wurtzite MgTe, -1.5% isotropic strain within the (0001) plane | r2SCAN | average volume per atom: 33.1 Å³ per atom [measured: unstrained MgTe (P63mc): volume 33.00 Å³/atom (diffraction)]
MoNb<sub>3</sub>C<sub>2</sub>N<sub>2</sub> (P3m1) | HSE06 | average volume per atom: 10.7 Å³ per atom
MgSc<sub>2</sub>Pd<sub>3</sub> (P4/mmm) | PBEsol (remark: without LO-TO splitting) | highest-frequency Γ mode without LO–TO splitting: 284 cm-1
Pb<sub>2</sub>MgS<sub>3</sub> (P-3m1) | PBEsol (remark: doubtful) | ε(0): 56.7
Cd<sub>2</sub>Be<sub>2</sub>S<sub>3</sub>Se (R3m), -1.5% strain along the [1-100] axis, no transverse cell relaxation | PBEsol | lowest ω<sub>opt</sub>(Γ) (< 0 if imaginary): 31.40 cm-1 | orientationally averaged electronic relative permittivity ε<sub>r</sub>,∞: 6.179 | orientationally averaged refractive index in the long-wavelength limit: 2.486
ZnTiPt<sub>6</sub> (P4/mmm) | PBEsol | room-temperature resistivity: 18.2 μΩ cm
CaZrCu<sub>2</sub> (P4/mmm) | HSEsol (remark: doubtful) | avg. Fermi velocity v<sub>F</sub>: 3.403 10⁵ m/s
ZrAu (Pmma) | LDA | DOS within ~0.2 eV of E<sub>F</sub>: 1.011 states/eV per atom | avg. Fermi velocity v<sub>F</sub>: 3.506 10⁵ m/s
PdPtTe<sub>2</sub> (Pmmm) | LAK | theoretical energy band gap: 0.00 eV
Na<sub>3</sub>TaS<sub>4</sub> (I-42m) | HSE06 (remark: doubtful) | harmonic mean of the directional hole effective masses: 3.314 m₀
YGa<sub>2</sub>AlN<sub>4</sub> (Pmm2) | r2SCAN+D3(BJ) | theoretical E<sub>g</sub>^dir: 2.559 eV
CaF2-type CoSi<sub>2</sub> | PBEsol (remark: doubtful) | DOS within ~0.4 eV of E<sub>F</sub>: 0.324 states/eV per atom
CaZnPH (R-3m) | rev-vdW-DF2 | average volume per atom: 16.7 Å³ per atom
S (P3<sub>2</sub>21) | HSE06+D3 | length of lattice vector a: 8.031 Å | cell length c: 4.326 Å | density ρ: 1.983 g/cm^3 | ⟨d<sub>NN</sub>⟩: 2.041 Å | minimum first-shell distance around S: 2.039 Å | maximum first-shell bond length around sulfur: 2.044 Å [measured: S (rhombic α, Fddd): density 2.07 g/cm³ (293 K)]
WSe<sub>2</sub> (P6<sub>3</sub>mc) | rVV10 | energy relative to the 2H phase: 4.56 meV atom⁻¹
modderite (CoAs) | PBEsol | DOS within ~0.4 eV of E<sub>F</sub>: 0.566 states/eV per atom | maximum zone-centre vibrational frequency of the computational cell: 308.3 cm-1
BeO2 (Pa-3) | LDA | heat of formation: -1.79 eV atom⁻¹
tetragonal Li1 N1 Rb2 (P-4m2, no. 115) | rev-vdW-DF2 | DOS within ~0.4 eV of E<sub>F</sub>: 0.658 states/eV per atom | maximum zone-centre vibrational frequency of the computational cell: 451.8 cm-1
SrTa<sub>2</sub>O<sub>6</sub> (C2/m), under +2.4% shear between [100] and [010] | HSE06 | theoretical energy band gap: 5.82 eV [measured: unstrained SrTa2O6 (phase not stated): band gap 4.4 eV (powder)]
TiNbC<sub>2</sub> (R3m) | HSE06 | incompressibility: 284 GPa
AgRhSe<sub>2</sub> (R-3m) | PET-OMAD-S (machine-learned potential) | lowest ω<sub>opt</sub>(Γ) (< 0 if imaginary): 46.41 cm-1
CsKAgSb (P2<sub>1</sub>/m), -3.6% (001) biaxial strain, out-of-plane dimension fixed | HSE06 | theoretical energy band gap: 1.59 eV
SrMgIn<sub>3</sub> (I-4m2) | AM05+SOC | DOS within ~0.2 eV of E<sub>F</sub>: 0.273 states/eV per atom
Zn<sub>2</sub>CdSe<sub>2</sub>Te (Cmc2<sub>1</sub>) | PBEsol | transverse sound velocity v<sub>t</sub> of the polycrystalline aggregate: 1.948 km/s | Debye temperature derived from elastic moduli: 219.9 K
Pt (Cmcm) | optB88-vdW | average volume per atom: 15.9 Å³ per atom [measured: Pt (Fm-3m): volume 15.09 Å³/atom (diffraction)]
3R beta-CuCNS | rev-vdW-DF2 | average volume per atom: 17.2 Å³ per atom [measured: CuCNS (Pbca): volume 16.53 Å³/atom (diffraction)]
W<sub>2</sub>TiB<sub>2</sub> (P4/mbm) | r2SCAN | density ρ: 12.90 g/cm^3 | ⟨d<sub>NN</sub>⟩: 2.185 Å | length of lattice vector a: 5.973 Å | cell length c: 3.154 Å | average of the 4 shortest interatomic distances from the Ti site: 2.413 Å
GeS<sub>2</sub>O<sub>8</sub> (C2/m) | r2SCAN+D3(BJ) | effective mass of electrons: 0.85 m₀
InOCl (Pmmn) | HSE06+D3(BJ) | theoretical energy band gap: 4.08 eV
Ba<sub>5</sub>MgS<sub>6</sub> (C2/m) | r2SCAN | density ρ: 4.093 g/cm^3 | ⟨d<sub>NN</sub>⟩: 2.992 Å | length of lattice vector a: 7.670 Å | b lattice parameter: 13.28 Å | cell length c: 7.636 Å | interaxial angle β in the conventional cell: 109.6 °
BaLa2Cu (P4mm) | r2SCAN+SOC | DOS within ~0.2 eV of E<sub>F</sub>: 1.266 states/eV per atom | avg. Fermi velocity v<sub>F</sub>: 2.890 10⁵ m/s
BaCaAg<sub>2</sub>Sn<sub>2</sub> (Imm2) | HSE06 (remark: without LO-TO splitting) | highest-frequency Γ mode without LO–TO splitting: 159 cm-1